Simulation summary

Calculations on HfZr2Nb2N5 [R3m, No. 160] (+1% uniaxial strain along [0001]) with PBE yield a volume per atom of 11.5 Å³ per atom.

Calculations on rutile HfO2 [P42/mnm, No. 136] (+1.5% biaxial strain in the (001) plane) with LDA yield a volume per atom of 12.3 Å³ per atom. As measured, unstrained HfO2 (P21/c) has a volume of 11.53 Å³/atom (diffraction).

Calculations on WCrCN [I-4m2] (at 4 GPa) with PBEsol yield a volume per atom of 9.3 Å³ per atom.

Calculations on BaZrO3 [I4/m, No. 87] with r²SCAN yield a volume per atom of 17.3 Å³ per atom. When BaZrO3 (Pm-3m) is measured, the volume is 14.73 Å³/atom (diffraction).

Calculations on Eu2Fe12As4P3 [P-6] with PBE+U yield a volume per atom of 13.6 Å³ per atom.

With PET-MAD-S 1.6 (machine-learned potential), we obtain for TaSi3C4 [P3m1, No. 156] (-0.8% uniaxial strain along [0001]) a volume per atom of 11.2 Å³ per atom.

Calculations on ordered CdSe0.75Te0.25 [Pmm2, No. 25] with r²SCAN yield a volume per atom of 30.4 Å³ per atom.

Calculations on rock-salt HgTe [Fm-3m] with PW91 yield a volume per atom of 28.9 Å³ per atom. In the lab, HgTe (F-43m) shows a volume of 33.85 Å³/atom (diffraction).

Calculations on ordered Sn0.5Ge0.5O2 [Cmmm, No. 65] with PBE yield a volume per atom of 11.2 Å³ per atom.

With PBEsol, we obtain for Cd2MgF6 [P-3m1, No. 164] a volume per atom of 12.1 Å³ per atom.

With optB88-vdW, we obtain for AuGa3 [Pm-3n, No. 223] a volume per atom of 19.6 Å³ per atom.

Calculations on ordered Sn0.1Ge0.9 [Imm2, No. 44] with PBEsol yield a volume per atom of 23.9 Å³ per atom.

Calculations on T2-V5B2Si (-1.2% uniaxial strain along [100]) with PBEsol yield a volume per atom of 10.9 Å³ per atom. Experimentally, unstrained V5B2Si (I4/mcm) has a volume of 11.38 Å³/atom (diffraction).

With r²SCAN, we obtain for BaSrTi2O6 [P4/mmm, No. 123] a volume per atom of 12.4 Å³ per atom.

Calculations on Sn2Ge3SiN8 [C2, No. 5] with MACE-MPA-0+D3(BJ) (machine-learned potential) yield a volume per atom of 12.3 Å³ per atom.

With GFN1-xTB (tight binding), we obtain for delta′-Ti2N (+1.6% biaxial strain in the (001) plane) a volume per atom of 12.4 Å³ per atom. When unstrained Ti2N (I41/amd) is measured, the volume is 12.58 Å³/atom (diffraction).

With PBE, we obtain for pyrite-type HAlO2 (started as Pa-3) a volume per atom of 7.0 Å³ per atom. Experimentally, HAlO2 (Pnma) has a volume of 7.38 Å³/atom (diffraction).

With r²SCAN, we obtain for LiBiV4O12 [P-1, No. 2] (at 5 GPa) a volume per atom of 11.3 Å³ per atom.

With PBEsol, we obtain for hcp Sr [P63/mmc, No. 194] a volume per atom of 52.3 Å³ per atom. In experiments on Sr (Fm-3m), the volume is 56.32 Å³/atom (diffraction).

With PET-OMat-S+D3(BJ) (machine-learned potential), we obtain for HgZnNCl [P3m1] a volume per atom of 21.0 Å³ per atom.

With PBE, we obtain for tetragonal CsPb2Cl5 [I4/mcm, No. 140] a volume per atom of 30.4 Å³ per atom. As measured, it has a volume of 30.19 Å³/atom (223 K, diffraction).

Calculations on SnGeSi2O8 [P3, No. 143] (at 4 GPa) with rigid-ion Morse (force field) yield a volume per atom of 18.0 Å³ per atom.

Calculations on Cs2NaAuCl6 [I4/mmm] (+1.2% biaxial strain in the (110) plane) with PBE+D3(BJ) yield a volume per atom of 31.3 Å³ per atom.

Calculations on CrBC [R-3m, No. 166] with vdW-DF-cx yield a volume per atom of 7.7 Å³ per atom.